Computed values

Within PET-OMat-S (machine-learned potential), Mo₄TaCo (space group Cmmm, No. 65) is found to have a cell volume per atom of 15.5 Å³/atom.
scandium orthoniobate (ScNbO₄) (space group P-4m2, No. 115) was studied in DFT-PBEsol, where its cell volume per atom equals 10.4 Å³/atom.
Within DFT-r2SCAN, Rb3ReH6 (space group Fm-3m) is found to have a cell volume per atom of 17.5 Å³/atom.
TiY₄Sb₅ (space group I4/m, No. 87) was studied in DFT-PBEsol, where its cell volume per atom equals 27.0 Å³/atom.
Within mBEEF, AlIn₃As₂Sb₂ (space group P-4m2, No. 115) is found to have a cell volume per atom of 29.9 Å³/atom.
AlIn₄AsSb₄ (space group R3m, No. 160) was studied in PET-OMat-S (machine-learned potential), where its cell volume per atom equals 33.8 Å³/atom.
Within SevenNet-l3i5 (machine-learned potential), Ga₃RhCa₄ (space group Pmm2, No. 25) is found to have a cell volume per atom of 25.9 Å³/atom.
Zr₂ZnMgP₄O₁₆ (space group C2/m, No. 12) was studied in SevenNet-0 (machine-learned potential), where its cell volume per atom equals 12.5 Å³/atom.
alpha-quartz silicon(IV) oxide was studied in DFT (LDA), where its cell volume per atom equals 12.2 Å³/atom. Experimentally, it has a volume of 12.56 Å³/atom (diffraction).
Within DFT (LDA), Pd₃Co (space group R-3m, No. 166) (at 15 GPa) is found to have a cell volume per atom of 12.6 Å³/atom.
Within MACE-MPA-0 (machine-learned potential), Si₇Ge₂Sn₅ (space group R3m, No. 160) (at 4 GPa) is found to have a cell volume per atom of 24.5 Å³/atom.
CoTaScSi₂ (space group C2/m, No. 12) (at 8 GPa) was studied in DFT-r2SCAN, where its cell volume per atom equals 14.1 Å³/atom.
Within HSE06+D3, Sn₂Hf₂S₇Se (space group P3m1, No. 156) is found to have a cell volume per atom of 23.5 Å³/atom.
Within PET-OMat-S (machine-learned potential), Ga₂AlTi₆N₃ (space group C2/m, No. 12) (C2/m order with 33% unlike pairs) is found to have a cell volume per atom of 13.3 Å³/atom.
Within MACE-MPA-0 (machine-learned potential), Ni₂CoTa₃Si₃ (space group P3m1, No. 156) is found to have a cell volume per atom of 15.1 Å³/atom.
ordered TiSe₁.₂₅S₀.₇₅ (space group Pm, No. 6) was studied in rVV10, where its cell volume per atom equals 21.8 Å³/atom.
Within PET-OMat-S (machine-learned potential), AgZnBi (space group C2/m) (+1.2% biaxial strain in the (010) plane) is found to have a cell volume per atom of 23.4 Å³/atom.
Within HSE06+D3, C₁₁H₁₇NO₃ (space group P1, No. 1) is found to have a cell volume per atom of 8.5 Å³/atom. In the lab, C11H17NO3 (P1) shows a volume of 8.79 Å³/atom (150 K, diffraction).
Within PET-OMat-S (machine-learned potential), Mo₄Ti₃ (space group I4/mmm, No. 139) is found to have a cell volume per atom of 16.1 Å³/atom.
C₁₀H₉BrClNO₂ (space group P2₁, No. 4) (at 4 GPa) was studied in r²SCAN+rVV10+SOC, where its cell volume per atom equals 9.0 Å³/atom. When C10H9BrClNO2 (P21) at ambient pressure is measured, the volume is 10.69 Å³/atom (110 K, diffraction).
Within HSE06+D3, krypton (Kr) (space group P6₃/mmc, No. 194) (at 2 GPa) is found to have a cell volume per atom of 38.1 Å³/atom.
Within SevenNet-l3i5+D3(BJ) (machine-learned potential), scandium dioxide (ScO₂) (space group C2/m, No. 12) (-2.4% biaxial strain in the (001) plane) is found to have a cell volume per atom of 10.3 Å³/atom.
Within MACE-MPA-0 (machine-learned potential), KLiSO₄ (space group I-4, No. 82) is found to have a cell volume per atom of 16.6 Å³/atom. As measured, KLiSO4 (P63) has a volume of 14.12 Å³/atom (diffraction).
Within r²SCAN+rVV10, GeSSe (space group P6₃mc, No. 186) is found to have a cell volume per atom of 21.3 Å³/atom.
Within DFT-PBEsol, Ga₂CuPSe₂ (space group I-4m2, No. 119) is found to have a cell volume per atom of 21.0 Å³/atom.
Ru₃PuB₂ (space group P6/mmm, No. 191) was studied in DFT-r2SCAN, where its cell volume per atom equals 13.1 Å³/atom.
BiBaSeS (space group R3m, No. 160) was studied in DFT-PBEsol, where its cell volume per atom equals 29.1 Å³/atom.
Ga₂BaP₂O₇ (space group R32, No. 155) was studied in N12 (remark: doubtful: the cell's symmetry or starting geometry may have kept it from a lower structure), where its cell volume per atom equals 16.8 Å³/atom.
Within r²SCAN+rVV10, MoSn2S5Se (space group P3m1) is found to have a cell volume per atom of 21.8 Å³/atom.
Within DFT-r2SCAN, YScIn2N4 (space group R3m) (+2% biaxial strain in the (0001) plane) is found to have a cell volume per atom of 13.2 Å³/atom.
Within MACE-MPA-0 (machine-learned potential), CoRhMo₂ (space group P4/mmm, No. 123) is found to have a cell volume per atom of 14.0 Å³/atom.
Within DFT-PBEsol, CoYSm (space group Immm, No. 71) (-0.5% biaxial strain in the (100) plane) (remark: doubtful) is found to have a cell volume per atom of 24.2 Å³/atom.